Calculated properties

Task: estimate the DFT (r2SCAN) result for dravite tourmaline NaMg3Al6Si6O31B3H4.
Answer: mean net atomic charge of O from Bader analysis -1.66 e

Task: estimate the DFT (r2SCAN) result for the Y-Ni-Zn compound Y2NiZn16 (space group R3m).
Answer: Zn–Zn nearest-neighbor distance 2.51 Å, dNN(Ni–Zn) 2.52 Å, dNN(Y–Ni) 3.02 Å and dNN(Y–Zn) 3.11 Å

Q: What does DFT (r2SCAN) give for the Sr-Mg-Zn-Sn compound SrMgZnSn2 (space group P4/nmm)?
A: The maximum ρλ over the transport axes is 182 ×10⁻¹⁶ Ω m².

Q: What does DFT (r2SCAN) give for the V-Fe compound V3Fe (space group P4/mmm)?
A: The formation energy is -0.09 eV/atom.

Task: estimate the hybrid DFT (HSE06) result for C14H12N2O2 (space group P21/c).
Answer: calculated direct band gap 2.86 eV and calculated Eg^SOC 2.83 eV

Task: estimate the r²SCAN+rVV10 result for tantalum(V) bromide (TaBr5) (space group C2/m).
Answer: cell volume per atom 30.8 Å3/atom
As measured, TaBr5 (C2/m) has a volume of 31.43 Å³/atom (293 K, diffraction).

Q: What does DFT (r2SCAN) give for Ti3VMo4 (space group Immm)?
A: The C_abs/V of a small sphere in water (400–700 nm) is 12 μm²/μm³ and the C_abs/V of a small sphere in water (700–1350 nm) is 4.0 μm²/μm³.

Task: estimate the DFT (r2SCAN) result for the Sc-Pd-Pt-Ga compound Sc3PdPt2Ga3 (space group P-62m).
Answer: DOS(EF) (with SOC) 0.51 per eV per atom

Task: estimate the r²SCAN+rVV10 result for La3Bi2Sb (space group Immm).
Answer: reflection dip wavelength λ_dip 650 nm and reflectance at the dip 36 %

Q: What does r²SCAN+rVV10 give for PdFr2I2Cl4 (space group I4/mmm)?
A: The conduction-band density-of-states effective mass is 0.76 m_0, the CB effective density of states at room temperature is 1.6e+19 cm⁻³, the CB1–CB2 separation is 0.73 eV, the hole effective mass mh* is 1.5 m_0, the hole density-of-states effective mass is 4.9 m_0 and the valence-band effective DOS at room temperature is 2.7e+20 cm⁻³.

Task: estimate the DFT (r2SCAN) result for the Mo-Ga-Al compound Mo2Ga2Al7 (space group C2/m).
Answer: Mo 4d electron count per atom (filled states) 5.8, band center ε_4d − EF of occupied Mo states -2.54 eV, Ga 4s electron count per atom (filled states) 1.0, band center ε_4s − EF of occupied Ga states -7.31 eV, Ga 4p electron count per atom (filled states) 2.2 and band center ε_4p − EF of occupied Ga states -4.23 eV

Q: What does r²SCAN+rVV10 give for aluminum tantalum chloride (AlTaCl8) (space group Cmcm)?
A: The cell volume per atom is 26.7 Å3/atom.

Task: estimate the DFT (r2SCAN) result for strontium nickel palladium nitride (Sr2NiPdN) (space group P4/mmm).
Answer: real dielectric function ε1(633 nm) 6.0 and imaginary part of the dielectric constant at a wavelength of 633 nm 14

Q: What does DFT (r2SCAN) give for AgCrTiS4 (space group Cm)?
A: The S 3p electron count per atom (filled states) is 4.7 and the normalized first moment of the occupied S 3p projected density of states about the VBM is -3.13 eV.

Task: estimate the DFT (r2SCAN) result for Mg2GeS4 (space group I-42m).
Answer: Ge 4s electron count per atom (filled states) 1.2, normalized first moment of the occupied Ge 4s projected density of states about the VBM -9.62 eV, Ge 4p electron count per atom (filled states) 2.2, S 3p electron count per atom (filled states) 5.0 and normalized first moment of the occupied S 3p projected density of states about the VBM -1.69 eV

Task: estimate the DFT (r2SCAN) result for the Zr-Ir compound Zr5Ir3 (space group P6_3/mcm).
Answer: imaginary part of the dielectric constant due to interband transitions at 0.5 eV 80, imaginary part of the dielectric constant due to interband transitions at 0.75 eV 45, imaginary part of the dielectric constant due to interband transitions at 1 eV 42, imaginary part of the dielectric constant due to interband transitions at 1.25 eV 39, imaginary part of the dielectric constant due to interband transitions at 1.5 eV 33 and imaginary part of the dielectric constant due to interband transitions at 2 eV 26